ramsdellite MnO2 (space group Pnma), (100) surface, 4.5 Å film by r2SCAN (remark: not the ground state) => magnetic moment 1.00 μB/atom
SnGe3S4 (space group Pm), neutral sulfur monovacancy (VS) (site 2 of 4), 32-atom cell by HSE06@PBE => theoretical widest gap near the Fermi level 0.678 eV, theoretical gap between filled and empty levels 0.678 eV [measured: Ge0.75Sn0.25S (Pnma): band gap 1.4 eV (nanostructure, diffuse reflectance)]
Al4GeO8 (space group C2/m), (001) surface, 15.2 Å film by PBE+D3 => theoretical band gap 2.05 eV
Ge4S2SeTe (space group Cm) by PET-OMat-S (machine-learned potential) (remark: doubtful: it relaxed to a cell whose proportions differ from the given one's by over 8%) => formation energy -0.17 eV/atom
Fe3NiAsP (space group Pmn21) by PBEsol => mean distance from As to its 9 nearest neighbours 2.397 Å
zinc telluride (space group P6422), (11-20) surface, 7.8 Å film by PBE (remark: doubtful: it includes the strain energy of another functional's geometry) => surface energy 0.47 J/m2 [measured: ZnTe (F-43m): surface energy 0.56 J/m² ((110) face, fracture energy, fracture experiments)]
Co2HfSi2 (space group I4/mmm), (100) surface, 5.6 Å film by WC => density of states within about 0.2 eV of the Fermi level 1.080 states/eV per atom
anatase-type iridium oxide, neutral nitrogen interstitial (N(i)), 30-atom cell, O-rich by PBEsol => formation energy 1.79 eV